Simulation summary

Q: What does RPBE give for rhombohedral ordered Sn0.5Ge0.25Si0.25 (#160)?
A: The volume per atom is 30.2 A^3/atom.

Task: estimate the MACE-MPA-0 (machine-learned potential) result for a neutral vacancy on the Ni sublattice (V_{Ni}) in tetragonal Ca1 Ni2 P2 (#139) (25-atom supercell, referenced to the pure elements).
Answer: defect formation energy 0.88 eV

Task: estimate the PET-OMAD-S (machine-learned potential) result for tetragonal ordered TlAl0.5In0.5Se2 (#121).
Answer: Debye temperature from elastic constants 159.7 K

Task: estimate the GGA-PBEsol result for Ti3TaNbRu5 (Pm).
Answer: D(E) averaged from about 0.4 eV below to about 0.4 eV above EF 0.826 states/eV per atom and mixing enthalpy with respect to P2/m Ti3Nb2Ru5 and P2/m Ti3Ta2Ru5 0.065 meV/atom

Task: estimate the PBE+D4 result for Si incorporated on the As sublattice (Si_{As}) in orthorhombic As1 In3 P2 (#44) (11.1% Si substitution).
Answer: calculated E_gap (HOMO-LUMO) 0.000 eV

Q: What does PBE+D3(BJ) give for a corundum-type Ga2O3(0001) slab (9.0 Å thick film)?
A: The calculated Eg is 2.89 eV.
When bulk Ga2O3 (α, corundum, R-3c) is measured, the band gap is 5.1 eV.

Task: estimate the GGA-PBE result for a free-standing 2D crystal of ordered PtSTe0.5Se0.5 (remark: doubtful).
Answer: E_vac − E_CBM 5.06 eV

Task: estimate the GGA-PBE result for tetragonal ordered Si2.5Ge0.5N4 (#82).
Answer: theoretical density 3.832 g/cm^3, mean NN distance 1.759 Å, lattice parameter along the a axis 6.539 Å, c-axis lattice parameter 6.589 Å, mean interatomic distance between silicon and its 4 nearest neighbouring atoms 1.760 Å and mean interatomic distance between germanium and its 4 nearest neighbouring atoms 1.848 Å

Task: estimate the GGA-PBEsol result for a tetragonal Bi2 O2 Se1(101) slab (#139) (7.4 Å thick film).
Answer: E_vac − E_VBM 4.78 eV
Experimentally, Bi2 O2 Se1 (I4/mmm) has an ionisation energy of 5.1 eV (n-type, valence band level).

Task: estimate the MACE-MPA-0 (machine-learned potential) result for a β-ZrSi(001) slab (9.4 Å thick film).
Answer: surface energy σ 1.89 J m-2

Q: What does GGA-PBE give for rhombohedral Al1 As1 Ga1 N1 (#160)?
A: The D(E) averaged from about 0.2 eV below to about 0.2 eV above EF is 0.153 states/eV per atom and the avg. Fermi velocity vF is 4.756 10⁵ m/s.

Task: estimate the MACE-MPA-0 (machine-learned potential) result for a neutral vacancy on the Te sublattice (V_{Te}) (site 2 of 2) in monoclinic ordered MgSe0.4Te0.6 (#12) (40-atom supercell, referenced to the pure elements).
Answer: defect formation energy 2.32 eV

Task: estimate the LDA result for B incorporated on the Be sublattice (B_{Be}) in hexagonal As1 Be1 Na1 (#194) (substitution level 1/8) (remark: doubtful).
Answer: total spin moment ms of the cell 0.098 Bohr magnetons and largest local magnetic moment (spin contribution) 0.028 Bohr magnetons

Task: estimate the PET-MAD-S 1.6 (machine-learned potential) result for RhSi (P21/c).
Answer: volume per atom 13.2 A^3/atom
In experiments on RhSi (P21/c), the volume is 13.04 Å³/atom (diffraction).

Q: What does GGA-PBE give for cubic Al1 Cu1 Ga1 (#216)?
A: The D(E) averaged from about 0.4 eV below to about 0.4 eV above EF is 0.280 states/eV per atom.

Q: What does PBE+D3(BJ) give for orthorhombic Br1 O1 V1 (#59)?
A: The lattice parameter along the a axis is 3.410 Å, the unit-cell edge length b is 3.763 Å, the c-axis lattice parameter is 8.277 Å, the theoretical density is 4.591 g/cm^3, the mean NN distance is 2.132 Å and the mean interlayer distance is 8.277 Å.
Measurements on Br1 O1 V1 (Pmmn) find a = 3.38, b = 3.775, c = 8.425 Å (diffraction, on the paper's own axes) and a density of 4.53 g/cm³ (X-ray density).

Task: estimate the r²SCAN result for Cs substituting for Ba in Ba2ZrRuO6 (P4/mmm) (1 in 8).
Answer: lattice parameter along the a axis 4.134 Å, c-axis lattice parameter 8.187 Å, doped-site bond distance d_avg, averaged over the 12 nearest neighbours 3.004 Å and relative change in mean atomic volume 0.547 %

Q: What does GGA-PBEsol give for a hexagonal Au1 S1(10-10) slab (#186) (9.9 Å thick film)?
A: The surface energy σ is 0.21 J m-2.

Q: What does GGA-PBE give for a neutral As-on-Al antisite in Ga2AlAs2P (I-4m2) (30-atom cell)?
A: The calculated largest spacing between adjacent energy levels near the Fermi level is 0.532 eV and the calculated E_gap (HOMO-LUMO) is 0.532 eV.

Task: estimate the MACE-MPA-0 (machine-learned potential) result for a tetragonal Nb1 O6 Ru1 Sr2(100) slab (#87) (8.4 Å thick film).
Answer: surface energy σ 1.06 J m-2

Task: estimate the optB88-vdW result for Cl incorporated on the Se sublattice (Cl_{Se}) (site 3 of 3) in a sheet of Pd1 Se6 Ta2 (16.7% Cl substitution).
Answer: D(E) averaged from about 0.4 eV below to about 0.4 eV above EF 0.287 states/eV per atom

Task: estimate the GGA-PBEsol result for a monoclinic Ge1 N2 O1 Si1(010) slab (#9) (8.5 Å thick film).
Answer: calculated Eg 2.22 eV

Task: estimate the LAK result for a cubic K3Sb(110) slab (#225) (17.4 Å thick film).
Answer: E_vac − E_CBM 2.06 eV
In experiments on K3Sb (cubic, Fm-3m), the electron affinity is 0.9 eV (p-type).

Task: estimate the GGA-PBEsol result for a neutral Ge-on-Ti antisite defect (Ge_{Ti}) in trigonal Ge1 Re1 Ti1 (#157) (27 atoms/cell).
Answer: D(E) averaged from about 0.4 eV below to about 0.4 eV above EF 0.371 states/eV per atom

Q: What does MACE-MPA-0 (machine-learned potential) give for monoclinic ordered Sn0.5Si0.5O2 (#7)?
A: The Hill shear modulus is 18.00 GPa, the modulus of elasticity (Hill average) is 42.13 GPa and the isotropic Poisson ratio (VRH) is 0.171.

Task: estimate the LDA result for 2H-TaS2 (remark: doubtful).
Answer: D(E) averaged from about 0.4 eV below to about 0.4 eV above EF 0.617 states/eV per atom

Task: estimate the r²SCAN result for orthorhombic ordered Sn0.5Si0.25Ge0.25O2 (#47) (remark: doubtful: the cell and its end members may not have kept one structure).
Answer: mixing enthalpy with respect to Pmmm SnGeO4 and Pmmm SnSiO4 -2.628 meV/atom

Q: What does r²SCAN give for N incorporated on the O sublattice (N_{O}) (next to 1 W) in tetragonal WO3 (#130) (8.33% N substitution) (remark: doubtful)?
A: The c-axis lattice parameter is 7.918 Å and the average distance from the dopant site to its nearest neighbor is 1.808 Å.

Task: estimate the rSCAN result for hexagonal B8 Sc3 Y1 (#191).
Answer: D(E) averaged from about 0.4 eV below to about 0.4 eV above EF 0.277 states/eV per atom

Task: estimate the GGA-PBE result for the (010) surface of AuGa (Pnma) (7.5 Å film).
Answer: mean NN distance 2.614 Å, extent of the slab's atomic coordinates along the surface normal 5.794 Å and shortest interatomic distance 2.610 Å

Task: estimate the HSE06@PBE result for a monoclinic Ag2CO3(001) slab (14.8 Å thick film).
Answer: E_vac − E_VBM 7.39 eV

Task: estimate the GGA-PBEsol result for orthorhombic Hg2 Pb1 S4 Sn1 (#65) (remark: doubtful: the cell and its end members may not have kept one structure).
Answer: mixing enthalpy with respect to Cmmm Pb3SnS4 and Cmmm Hg3SnS4 24.90 meV/atom